Within the Hubbard-I limit (on PBEsol, with multiplets scaled to measurement), Ba<sub>2</sub>YbCl<sub>6</sub> (space group P-3m1, trigonal) is found to have a f ion's valence in the Hubbard-I limit of 2. B2 LaCd was studied in DFT (r2SCAN), where its density equals 6.88 g/cm³, its energy above competing phases equals -33 meV/atom, its cohesive energy equals 2.87 eV/atom and its states at Fermi level equals 0.99 per eV per atom. TmPdGa (space group Pnma, orthorhombic) was studied in DFT-PBE (remark: 4f levels left out), where its calculated band gap equals 0.00 eV. Within hybrid DFT (HSE06), NaMgF<sub>3</sub> (space group Pnma, orthorhombic) is found to have a calculated least direct gap of 9.40 eV. SrEuSi4 (space group I-4m2) was studied in DFT (r2SCAN), where its formation energy equals -0.49 eV per atom. Within DFT (r2SCAN), CsCuThSe<sub>3</sub> (space group Cmcm, orthorhombic) is found to have a formation energy of -1.57 eV per atom. CsCaFe<sub>4</sub>As<sub>4</sub> (space group P4/mmm, tetragonal) was studied in DFT (r2SCAN), where its density equals 5.43 g/cm³, its energy above competing phases equals 9 meV/atom, its cohesive energy equals 3.76 eV/atom and its states at Fermi level equals 0.57 per eV per atom. Within PBE0, Li3CrH2O2 (space group Cmmm) is found to have a calculated band gap of 5.01 eV. Within r2SCAN+U, LaBiNi2O6 (space group R3) is found to have a formation energy of -1.82 eV per atom. Within vdW-DF3-opt2, Bi2GeTe4 (space group R-3m) is found to have a volume of 32.3 Å³ per atom. Measurements on it find a volume of 29.61 Å³/atom (diffraction). Within HSEsol, Na<sub>4</sub>SI<sub>2</sub> (space group P-3m1, trigonal) is found to have a calculated band gap of 3.72 eV. ThCr2Si2-type YbIr<sub>2</sub>Si<sub>2</sub> was studied in DFT (r2SCAN), where its shear modulus equals 107 GPa and its Young's modulus equals 266 GPa. Within r2SCAN+U, SrNdFeO<sub>4</sub> (space group I4mm, tetragonal) is found to have a volume of 13.3 Å³ per atom. NaSrRu<sub>2</sub>O<sub>6</sub> (space group I4/mmm, tetragonal) was studied in DFT (r2SCAN), where its largest atomic moment equals 1.33 μB, its magnetisation equals 0.50 T, its size of the spin polarisation at Fermi level equals 86 % and its lead of parallel spins over the best other order equals 49 meV per magnetic atom. Hf<sub>2</sub>OsCl<sub>2</sub> (space group I4/mmm, tetragonal) (without spin polarization) was studied in r2SCAN+rVV10, where its density equals 10.75 g/cm³, its cohesive energy equals 6.06 eV/atom and its states at Fermi level equals 0.80 per eV per atom. MnNb<sub>2</sub>O<sub>6</sub> (space group P4<sub>2</sub>/mnm, tetragonal) was studied in DFT (r2SCAN), where its calculated band gap equals 1.06 eV. CrVO<sub>5</sub> (space group Pmn2<sub>1</sub>, orthorhombic) was studied in r2SCAN+rVV10, where its volume equals 12.5 Å³ per atom. Within DFT-PBE, RbIO<sub>3</sub> (space group R3m, rhombohedral) is found to have a magnetic moment of 0.00 μB per atom. Th<sub>2</sub>Rh<sub>3</sub>Ge (space group P6<sub>3</sub>/mmc, hexagonal) was studied in DFT (r2SCAN), where its density equals 12.49 g/cm³, its cohesive energy equals 6.25 eV/atom and its states at Fermi level equals 0.384 per eV per atom. SbNS2F6 (space group C2/m) was studied in hybrid DFT (HSE06), where its calculated least direct gap equals 3.07 eV. Li<sub>4</sub>MnGaAs<sub>3</sub> (space group Pmmn, orthorhombic) was studied in r2SCAN+rVV10, where its density equals 3.94 g/cm³ and its cohesive energy equals 3.16 eV/atom. Within DFT-PBE, Ge-III is found to have a density of 5.61 g/cm³, an energy above competing phases of 143 meV/atom and a cohesive energy of 3.59 eV/atom. In the lab, it shows a density of 5880 kg/m³, or 5.88 g/cm³ (γ, tP12, metastable, decompressed from high pressure). In the lab, Ge (Fd-3m) shows a cohesive energy of 3.85 eV per atom (experimental). RuPS (space group P2<sub>1</sub>/c, monoclinic) was studied in DFT-PBE, where its formation energy equals -0.67 eV per atom. Within DFT (r2SCAN), Li<sub>3</sub>SbO<sub>4</sub> (space group P2/c, monoclinic) is found to have a magnetic moment of 0.00 μB per atom. Within DFT-PBE, HfCo<sub>4</sub>Ge<sub>2</sub> (space group P4<sub>2</sub>/mnm, tetragonal) (without spin polarization) is found to have a volume of 13.1 Å³ per atom. Mn<sub>2</sub>GeO<sub>6</sub> (space group P-42<sub>1</sub>m, tetragonal) was studied in DFT (r2SCAN), where its largest atomic moment equals 2.44 μB, its magnetisation equals 0.00 T and its lead of parallel spins over the best other order equals -43.9 meV per magnetic atom. Within hybrid DFT (HSE06), SrAu<sub>2</sub>F<sub>8</sub> (space group I4/m, tetragonal) is found to have a calculated least direct gap of 4.20 eV. Within DFT (r2SCAN), Li<sub>5</sub>TlS<sub>4</sub> (space group R-3m, rhombohedral) is found to have a density of 3.25 g/cm³, an energy above competing phases of 37 meV/atom and a cohesive energy of 3.35 eV/atom. CeOs4B4 (space group P42/nmc) was studied in DFT-PBE, where its density equals 14.36 g/cm³, its energy above competing phases equals 96 meV/atom, its cohesive energy equals 7.32 eV/atom and its states at Fermi level equals 0.30 per eV per atom. Within DFT (r2SCAN), PdPb<sub>3</sub> (space group Cmce, orthorhombic) is found to have a density of 11.57 g/cm³, an energy above competing phases of 0 meV/atom, a cohesive energy of 3.32 eV/atom and a states at Fermi level of 0.43 per eV per atom. Within DFT (r2SCAN), LiLaNi<sub>4</sub>Si<sub>3</sub> (space group Cmcm, orthorhombic) is found to have a formation energy of -0.63 eV per atom. GdIr3BeB (space group P63/mmc) was studied in DFT (r2SCAN), where its volume equals 13.7 Å³ per atom.